Computed values

PtPdGe₂ in Pmn2₁, (100) surface plane, 5.5 Å film by GGA-PBEsol → electron work function 4.6 eV
MnNiTe2 in P-3m1 by GGA-PBEsol → lattice parameter a 3.969 Å, length of lattice vector c 5.549 Å, crystallographic density Dx 8.092 g cm⁻³, nearest-neighbor distance averaged over all atoms 2.661 Å, minimum interatomic distance 2.642 Å
NbTaNaKO₆ in Pmmm by GGA-PBEsol → lattice parameter a 3.966 Å, lattice parameter b 5.610 Å, length of lattice vector c 5.612 Å
GaScZnO₄ in Imma by GGA-PBE → crystallographic density Dx 5.039 g cm⁻³, nearest-neighbor distance averaged over all atoms 2.027 Å, lattice parameter a 6.043 Å, lattice parameter b 6.179 Å, length of lattice vector c 8.615 Å, average distance from Ga to its 6 nearest neighbors 2.042 Å
RuNiCo in Imm2, (010) surface plane, 3.5 Å film by DFT-LDA → DOS within ~0.2 eV of EF 2.407 states/eV per atom
Sn₂ZnMgO₆ in R3 by HSE06@PBE → theoretical E_gap 3.5 eV
Hg₄STe₃ in I-42m, P_{S}, 1 in 4 by r2SCAN meta-GGA → theoretical HOMO-LUMO gap 0.000 eV
GeSnSTe in Amm2, 2D sheet, 3 layers by HSE06 hybrid DFT → theoretical E_gap 0.0 eV
W₂SSe₂Te in P3m1, V_{Se}[0] (site 1 of 2), 24-atom cell by HSE06@PBE → theoretical max. energy gap near EF 0.884 eV, theoretical HOMO-LUMO gap 0.884 eV
alpha-CsCl in Pm-3m, (110) surface, 23.0 Å film by r2SCAN meta-GGA → VBM depth below vacuum 5.7 eV; vs measured: CsCl (Pm-3m): ionisation energy 7.71 eV (photoelectric threshold)
NiPS in P2₁3, Br_{S}, 1 in 8 by GGA-PBE → substitutional energy 1.3 eV
ZrCl in R-3m, 2D sheet, 3 layers by PBE+D3(BJ) → nearest-neighbor distance averaged over all atoms 2.627 Å, thickness between the outermost atoms 23.59 Å, average layer spacing d_avg 8.862 Å
AlNbO4 in Cmmm, (010) surface, 9.7 Å film by CHGNet 0.3.0 (machine-learned potential) → surface energy 0.4 J m-2
auricupride (AuCu₃), (111) surface plane, 11.0 Å film by GGA-PBE (remark: doubtful) → DOS within ~0.2 eV of EF 0.388 states/eV per atom
GaAl₂InSc₄N₈ in P2/m, Si_{Al}, 1 in 4 by PW91 (remark: doubtful: it includes the strain energy of another functional's geometry) → substitutional energy 1.9 eV
Pb₂SSe in P3m1, (11-20) surface plane, 4.2 Å film by GGA-PBEsol → conduction band minimum below the vacuum level 3.5 eV
SnSiO₄ in C222₁, Ga_{Si}, 1 in 4 by HSE06 hybrid DFT → theoretical max. energy gap near EF 3.533 eV, theoretical HOMO-LUMO gap 0.647 eV, net spin magnetisation per cell 1 Bohr magnetons, largest local spin magnetic moment μ_spin 0.219 Bohr magnetons
SiGe3N4O2 in P1 by GGA-PBEsol → effective mass of electrons 0.37 m_0
HfMoN2 in P-6m2, neutral Mo vacancy, 32-atom cell by RPBE → DOS within ~0.4 eV of EF 0.466 states/eV per atom
AlTaO4 in I41md, Sn substituting for Al, 1 in 6 by GGA-PBE → substitutional energy 5.1 eV
Al₂GaSb₃ in Imm2, (010) surface plane, 6.5 Å film by r2SCAN meta-GGA → nearest-neighbor distance averaged over all atoms 2.666 Å, slab thickness between the outermost nuclei 4.869 Å, minimum interatomic distance 2.654 Å
SnBa₂O₄, film, in (001) orientation,, about 13 Å thick by WC → theoretical smallest direct gap 2.590 eV
Ni in Fm-3m by GGA-PBE → mean atomic volume 11 Å^3/atom; vs measured: volume 10.94 Å³/atom (diffraction)
Sc4AlInN6 in C2/m by r2SCAN meta-GGA → mean atomic volume 11 Å^3/atom
In3Ga5P6AsSb in Cm by PBE+D3 (remark: doubtful: it includes the strain energy of another functional's geometry) → formation energy per atom -0.3 eV/atom
SnGeSb₂Te₅ in Cm, (010) surface plane, 6.2 Å film by PET-OMat-S (machine-learned potential) → surface energy 0.1 J m-2
Bi₂Na₂SeS₃ in Imm2 by DFT-LDA (remark: doubtful: the k-points may have missed a band edge, or a crossing of bands) → effective mass of electrons 0.11 m_0
orthorhombic BaCl₂ in Pnma, (001) surface plane, 14.0 Å film by rev-vdW-DF2 → conduction band minimum below the vacuum level 1.9 eV
α-PbO in P4/nmm, sheet, 3 layers by rev-vdW-DF2 → effective mass of electrons 0.40 m_0
LuNaO₂ in I4₁/amd, (001) surface plane, 7.5 Å film by HSE06 hybrid DFT → theoretical E_gap 4.1 eV
wurtzite ZnO in P63mc, (10-10) surface, 5.7 Å film by GGA-PBEsol (remark: doubtful: it includes the strain energy of another functional's geometry) → surface energy 0.9 J m-2
Ga₂In₃AlN₆ in P1 by DFT-LDA (remark: doubtful: it includes the strain energy of another functional's geometry) → formation energy per atom -0.6 eV/atom